Calculated properties

According to r²SCAN+D4+SOC, phosphorus substituting for tellurium (P(Te)) in CuAlSeTe (space group No. 9) (1 out of 10) has a calculated maximum gap around the Fermi energy of 1.547 eV and a calculated E_gap (HOMO-LUMO) of 0.000 eV.
According to r2SCAN, a neutral nitrogen monovacancy (V(N)) in willemite-II trisilicon tetranitride (28 atoms/cell) has a calculated maximum gap around the Fermi energy of 2.117 eV and a calculated E_gap (HOMO-LUMO) of 0.000 eV. As measured, undoped Si3N4 (amorphous) has a band gap of 5.0 eV (stoichiometric).
At the PBEsol+SOC level, LT-TiPtGe shows a calculated maximum gap around the Fermi energy of 0.742 eV and a calculated E_gap (HOMO-LUMO) of 0.742 eV.
According to HSE06, a neutral oxygen monovacancy (V(O)) (site 2 of 3) in Sr3La4O9 (space group No. 146) (32 atoms/cell) has a calculated maximum gap around the Fermi energy of 2.626 eV and a calculated E_gap (HOMO-LUMO) of 0.948 eV.
According to PBEsol0, magnesium substituting for vanadium (Mg(V)) in zinc metavanadate (space group No. 5) (1 out of 8) (remark: doubtful) has a calculated maximum gap around the Fermi energy of 2.092 eV and a calculated E_gap (HOMO-LUMO) of 2.092 eV. Experiment gives undoped ZnV2O6 (C2/m) a band gap of 2.09 eV (powder, diffuse reflectance).
According to DD-RSH-CAM, chlorine substituting for oxygen (Cl(O)) (site 4 of 5) in rubidium lanthanum tungstate (space group No. 12) (1 out of 16) (remark: doubtful) has a calculated maximum gap around the Fermi energy of 3.786 eV.
According to TM, AgNCO (space group No. 63) has a calculated maximum gap around the Fermi energy of 1.977 eV and a calculated E_gap (HOMO-LUMO) of 1.977 eV. Measurements on it find an optical gap of 4.0 eV (optical).
At the HSE06 level, a neutral nitrogen monovacancy (V(N)) in InAl2NAs2 (space group No. 119) (30 atoms/cell) shows a calculated maximum gap around the Fermi energy of 0.371 eV and a calculated E_gap (HOMO-LUMO) of 0.000 eV.
According to HISS, silicon substituting for arsenic (Si(As)) in BaTiAs2O8 (space group No. 12) (1 out of 8) (remark: doubtful) has a calculated maximum gap around the Fermi energy of 3.481 eV.
According to HSE06, CsFeMo2O8 (space group No. 147) (remark: not the ground state) has a calculated maximum gap around the Fermi energy of 3.765 eV, a calculated E_gap (HOMO-LUMO) of 3.765 eV and a largest single-site spin moment (m_max) of 4.208 Bohr magnetons.
At the B1WC level, ordered InP0.75Sb0.25 (space group No. 1) shows a calculated maximum gap around the Fermi energy of 0.450 eV and a calculated E_gap (HOMO-LUMO) of 0.450 eV.
According to RS-DDH, molybdenum substituting for aluminum (Mo(Al)) in scandium orthoaluminate perovskite (space group No. 62) (1 out of 8) has a calculated maximum gap around the Fermi energy of 3.678 eV, a calculated E_gap (HOMO-LUMO) of 3.678 eV, a net spin magnetization integrated over the cell of 3 Bohr magnetons and a largest single-site spin moment (m_max) of 1.779 Bohr magnetons.
According to LDA, NaZnSO4F (space group No. 15) has a calculated maximum gap around the Fermi energy of 4.225 eV and a calculated E_gap (HOMO-LUMO) of 4.225 eV.
According to PBEsol+D3(BJ), ordered Ga0.5Al0.5Sb (space group No. 160) has a calculated maximum gap around the Fermi energy of 0.454 eV and a calculated E_gap (HOMO-LUMO) of 0.454 eV.
At the r²SCAN+D3(BJ)-ATM level, Ag3PSe4 (space group No. 31) shows a calculated maximum gap around the Fermi energy of 0.860 eV and a calculated E_gap (HOMO-LUMO) of 0.860 eV.
According to B3LYP, arsenic substituting for sulfur (As(S)) (site 3 of 4) in Hf3PtS8 (space group No. 12) (1 out of 24) (remark: doubtful) has a calculated maximum gap around the Fermi energy of 1.133 eV.
According to r2SCAN, Cd3S2Se (space group No. 71) has a calculated maximum gap around the Fermi energy of 0.316 eV and a calculated E_gap (HOMO-LUMO) of 0.316 eV.
At the HSE06 level, MgHg3ZnTe5 (space group Cm) shows a calculated maximum gap around the Fermi energy of 0.580 eV and a calculated E_gap (HOMO-LUMO) of 0.580 eV.
According to HSE06, ordered Mg0.375Cd0.25Zn0.375O (space group No. 6) has a calculated maximum gap around the Fermi energy of 2.254 eV and a calculated E_gap (HOMO-LUMO) of 2.254 eV.
At the HISS level, a sheet of Bi2Sb4S4Te5 shows a calculated maximum gap around the Fermi energy of 1.115 eV and a calculated E_gap (HOMO-LUMO) of 1.115 eV.
At the HSE06 level, selenium substituting for phosphorus (Se(P)) (next to 1 Al and 3 Ga) in Ga2AlBP4 (space group No. 156) (1 out of 16) (remark: doubtful: the k-mesh, or the interpolation on it, may be too coarse) shows a calculated maximum gap around the Fermi energy of 1.363 eV.
According to r²SCANh, iodine substituting for chlorine (I(Cl)) (site 2 of 3) in Cs5Nb2S4Cl9 (space group No. 71) (1 out of 18) has a calculated maximum gap around the Fermi energy of 2.728 eV and a calculated E_gap (HOMO-LUMO) of 2.728 eV.
At the optPBE-vdW level, Cu2As2O7 (space group C2/c) (remark: not the ground state; doubtful: the moment doesn't fit the electron count, so bands are partly filled on this k-mesh) shows a calculated maximum gap around the Fermi energy of 0.775 eV and a calculated E_gap (HOMO-LUMO) of 0.000 eV.
At the HSE06 level, a neutral barium monovacancy (V(Ba)) in BaAu2SiSe4 (space group No. 23) (32 atoms/cell) shows a calculated maximum gap around the Fermi energy of 1.528 eV and a calculated E_gap (HOMO-LUMO) of 0.000 eV.